Calculated properties

1. monoclinic Ag1 Ga1 Se1 Te1 [Cm, No. 8], -0.8% uniaxial strain along [001]: PBEsol atomic volume 22.0 Å^3/atom
2. monoclinic Co2 Ir1 Pt1 [C2/m, No. 12], -1% biaxial strain in the (001) plane: PET-OMat-S (machine-learned potential) atomic volume 13.1 Å^3/atom
3. zinc blende TaN: r2SCAN atomic volume 13.3 Å^3/atom; vs experimental value: TaN (P6/mmm): volume 11.28 Å³/atom (diffraction)
4. HfZr3O8 [P-4m2], +2.25% biaxial strain in the (100) plane: AM05 atomic volume 11.4 Å^3/atom